Computed values

Crystal & Symmetry & Functional & Volume [Å³ per atom] & observed \\
\hline
hexagonal Zr3O & P6322 & SevenNet-l3i5 (machine-learned potential) & 18.2 & Zr3O (R-3c): volume = 17.83 Å³/atom (diffraction) \\